First-principles data

PdAu2 in Cmmm, No. 65
functional: r2SCAN meta-GGA
heat of formation: -0.10 eV per atom

Zn2AuAl in P4/mmm, No. 123, on the lattice of Ag2AuAl
functional: r2SCAN meta-GGA
mean density of states in a window of roughly ±0.2 eV centred on EF: 0.306 states/eV per atom

VSe2 in P-3m1, No. 164, spins alternating (10-10) planes
functional: HSE06+D3(BJ)
calculated VBM–CBM gap: 0.00 eV

TiNbNi2Zn2 in P-3m1, No. 164
functional: r2SCAN meta-GGA
heat of formation: -0.28 eV per atom

tetragonal YNbO4 in I4_1/a, No. 88, at 6 GPa
functional: DFT (PBEsol)
volume: 11.6 Å³ per atom
expt.: YNbO4 (C2/c) at ambient pressure: volume = 12.22 Å³/atom (diffraction)

Nb2Ru in I4/mcm, No. 140
functional: DFT (PBEsol)
remark: without LO-TO splitting
highest Γ-point phonon frequency: 273 cm-1

Bi2S2Se in Pnnm, No. 58
functional: r2SCAN meta-GGA
electron effective mass: 0.18 m_0

MoCo2 in I4_1/amd, No. 141
functional: PET-OMat-S (machine-learned potential)
shear modulus (VRH average): 102.3 GPa
Hill-averaged Young's modulus: 266.2 GPa
elastic constant C11: 312.2 GPa
elastic constant C12: 180.0 GPa
elastic constant C13: 175.9 GPa
elastic constant C33: 316.5 GPa

Cd2TiO4 in P4322
functional: r2SCAN meta-GGA
calculated minimum direct band gap: 2.348 eV

SrAl2P2 in P6_3/mmc, No. 194
functional: MGGAC
direction-averaged hole mass mh (harmonic mean): 0.274 m_0

Hf4NiP in P4/mcc, No. 124
functional: BEEF-vdW
mean density of states in a window of roughly ±0.4 eV centred on EF: 0.838 states/eV per atom

AuCu2Al in P4/mmm, No. 123
functional: HSE06 hybrid DFT
calculated VBM–CBM gap: 0.00 eV

Nb5Pb in Cmmm, No. 65, -0.5% biaxial strain in the (010) plane
functional: HSE06 hybrid DFT
mean density of states in a window of roughly ±0.2 eV centred on EF: 0.629 states/eV per atom
ΔE vs. the undeformed cell: 0.828 meV per atom
mean in-plane stress (negative in compression): -1.400 GPa

YCr2Si2 in I4/mmm, -2% biaxial strain in the (001) plane
functional: DFT (PBEsol)
mean density of states in a window of roughly ±0.2 eV centred on EF: 0.465 states/eV per atom
largest on-site spin moment: 1.683 μB
ΔE vs. the undeformed cell: 9.416 meV per atom
mean in-plane stress (negative in compression): -4.737 GPa

chalcopyrite CuAlSe2, +1% uniaxial strain along [001], other dimensions held
functional: SCAN
ΔE vs. the undeformed cell: 0.397 meV per atom
longitudinal stress in uniaxial tension (+) or compression (−): 0.962 GPa

PbS2 in Pnma
functional: MACE-MPA-0 (machine-learned potential)
remark: doubtful: it relaxed to a cell whose proportions differ from the given one's by over 8%
heat of formation: -0.27 eV per atom

Fe7Co3 in P3m1, No. 156
functional: DFT-LDA
remark: doubtful: it includes the strain energy of another functional's geometry
heat of formation: 0.24 eV per atom

orthorhombic tridymite (SiO2) in C222_1, No. 20, +1.6% biaxial strain in the (010) plane
functional: non-SCC DFTB (tight binding)
volume: 14.3 Å³ per atom
expt.: unstrained SiO2 (C2221): volume = 15.08 Å³/atom (diffraction)

Hg2BeSTe2 in I-4m2, No. 119
functional: PET-MAD-S 1.6 (machine-learned potential)
bulk modulus B: 50 GPa

ordered HgBeSe0.5Te1.5 in P3m1, No. 156
functional: r2SCAN meta-GGA
lattice parameter a: 4.220 Å
c lattice constant: 14.23 Å
theoretical density: 6.667 g/cc
avg. NN distance rNN: 2.526 Å
minimum distance from Be to its nearest neighbors: 2.425 Å
maximum distance from Be to its first-shell neighbors: 2.555 Å

HfNb6C2N5 in Imm2, at 4 GPa
functional: r2SCAN meta-GGA
volume: 10.9 Å³ per atom

CdIn2SiO6 in R3, No. 146, R3 order with 62% unlike pairs
functional: HSE06 hybrid DFT
heat of formation: -1.78 eV per atom

Al3PAs2 in P-3m1, No. 164
functional: HSE06 hybrid DFT
remark: doubtful
mean density of states in a window of roughly ±0.2 eV centred on EF: 0.254 states/eV per atom

Pb3Cl2Br4 in P-3m1, on the lattice of Sn3Cl2Br4
functional: HSE12s
E_onset (α = 10 μm⁻¹): 4.478 eV
reflectivity at 589 nm: 14.85 %
n at 589 nm: 2.254
k (589 nm): 0.000
n at 193 nm: 2.259
k (193 nm): 2.348

Mg2TiAl in P4/mmm, No. 123
functional: MACE-MPA-0 (machine-learned potential)
bulk modulus B: 65 GPa

TiPd2 in I4/mmm, No. 139, +1.5% uniaxial strain along [100]
functional: r2SCAN meta-GGA
c lattice constant: 8.733 Å
theoretical density: 9.476 g/cc
avg. NN distance rNN: 2.666 Å
minimum distance from Pd to its nearest neighbors: 2.666 Å
maximum distance from Pd to its first-shell neighbors: 3.297 Å
mean transverse strain ε_trans: -0.909 %
expt.: unstrained TiPd2 (MoSi2 type, I4/mmm): a = 3.24, c = 8.48 Å

CF4 in Fdd2, No. 43
functional: DFT-LDA
remark: doubtful: it includes the strain energy of another functional's geometry
heat of formation: -2.06 eV per atom

C20H14N2 in P-1, No. 2, at 1 GPa
functional: HSE06+D3
volume: 8.6 Å³ per atom
expt.: C20H14N2 (P-1) at ambient pressure: volume = 9.28 Å³/atom (296 K, diffraction)

orthorhombic SrCuO2, +1% uniaxial strain along [010]
functional: MACE-MPA-0 (machine-learned potential)
ΔE vs. the undeformed cell: 0.528 meV per atom
longitudinal stress in uniaxial tension (+) or compression (−): 1.228 GPa

Zn3S2Se in P-4m2
functional: r2SCAN meta-GGA
volume: 20.6 Å³ per atom

Rb3AgNa2Li2Te4 in Fmm2, No. 42
functional: DFT (PBEsol)
direction-averaged hole mass mh (harmonic mean): 0.582 m_0

ordered Ga0.2In0.6Al0.2N in R3m, No. 160
functional: DFT (PBEsol)
bulk modulus B: 152 GPa